First-principles data

crystal  symmetry  system  experiment  theory  remark  result
trigonal AlGa2As3  P3m1  -  -  PBE0@PBE  -  computed energy band gap 1.88 eV
rhombohedral CoIr  R-3m  uniaxially strained by -0.8% along [11-20]  -  PET-OMat-S (machine-learned potential)  not the ground state  ΔE vs. the undeformed cell 1.011 meV atom⁻¹; uniaxial stress (tension positive) -3.198 GPa
hexagonal ReMo2NbS8  P-6m2  -  -  vdW-DF-cx  -  volume 17.8 Å3/atom
MgZnCu  Imma  +3.6% uniaxial strain along [100], other dimensions held  -  LDA  -  avg. NN distance r_NN 2.599 angstrom; shortest center-to-vertex distance in the Mg coordination polyhedron 2.840 angstrom; longest Mg bond length in the first coordination shell 3.065 angstrom
rhombohedral BiZnK4As  R3m  under biaxial strain of +0.5% in the (10-10) plane  -  PBE  -  lowest zone-center optical phonon frequency (negative if imaginary) 25.58 cm-1
β-SnS  -  -  SnS (orthorhombic, Pnma): density = 5.22 g/cm³ (298 K)  rev-vdW-DF2  -  D_calc 5.190 g/cm³; avg. NN distance r_NN 2.604 angstrom; unit cell dimension a 4.086 angstrom; b lattice parameter 11.51 angstrom; unit-cell parameter c 4.102 angstrom; S-site bond length averaged over the 5 nearest neighbours 2.847 angstrom
rocksalt TiC  -  -  -  LDA  -  mean density of states in a window of roughly ±0.2 eV centred on E_F 0.151 states/eV per atom; mean Fermi velocity ⟨v_F⟩ 5.573 10⁵ m/s; direction-averaged Drude plasma frequency 3.523 eV; ρ_0λ averaged over transport directions 24.34 10⁻¹⁶ Ω m²
orthorhombic SnPbSSe  Pmm2  -  -  PBE  -  unit cell dimension a 4.248 angstrom; b lattice parameter 6.039 angstrom; unit-cell parameter c 4.405 angstrom; D_calc 6.421 g/cm³; avg. NN distance r_NN 2.892 angstrom
hexagonal Ca5As3H  P6_3/mcm  under biaxial strain of +1% in the (0001) plane  -  LDA  -  computed smallest valence-to-conduction band gap at the same k-point 0.319 eV
rhombohedral Ti2CSi  R-3m  at p = 2 GPa  -  PBE+rVV10L  -  mean density of states in a window of roughly ±0.2 eV centred on E_F 0.455 states/eV per atom
orthorhombic InGaPBi  Pmm2  -  -  PBEsol  -  volume 28.2 Å3/atom
Li4AsI  I4/mmm  -  -  PBE  -  volume 22.7 Å3/atom
InGa7As8  P3m1  -  -  LDA  -  formation energy from the elements -0.28 eV atom⁻¹
K2NiF4-type MnK2F4  -  under biaxial strain of +1% in the (001) plane  unstrained MnK2F4 (K2NiF4 type, I4/mmm): ordered moment = 4.54 μB (single crystal, for Mn, 4.2 K, neutron scattering)  HSE06  -  highest spin moment of any atom 4.208 μB
trigonal Hf2GeO6  P-3m1  -  -  PBE  doubtful: it includes the strain energy of another functional's geometry  formation energy from the elements -2.62 eV atom⁻¹
Hg2Zn3S4Se  Imm2  -  -  mBJ  -  electron band mass 0.21 mₑ
Ta5W2C7  R-3m  -1% uniaxial strain along [1-100]  -  r²SCAN  -  computed energy band gap 0.00 eV
CoAg2Al  P3m1  at 10 GPa  -  MACE-MPA-0 (machine-learned potential)  -  volume 14.2 Å3/atom
Li3Ti8O16  P-4m2  +3% uniaxial strain along [001]  -  PBEsol  -  strain averaged over the two transverse directions -0.966 %
pyrite-type SnO2  Pa-3  -  SnO2 (P42/mnm): volume = 11.92 Å³/atom (diffraction)  PET-MAD-S 1.6+D3(BJ) (machine-learned potential)  -  volume 11.0 Å3/atom
monoclinic FeRuTe2Se2  P2/m  under biaxial strain of +1.5% in the (100) plane  -  HSE06  doubtful  computed energy band gap 0.71 eV
rhombohedral ordered Sc0.625Al0.375N  R-3m  at p = 12 GPa  -  r²SCAN  -  volume 9.8 Å3/atom
Ge2Si3C3Sn2  P3m1  -  -  LDA  doubtful: it includes the strain energy of another functional's geometry  formation energy from the elements 0.36 eV atom⁻¹
orthorhombic Pt3Cs2S2Se2  Fmm2  uniaxially strained by +3% along [100]  -  WC  -  computed smallest valence-to-conduction band gap at the same k-point 1.446 eV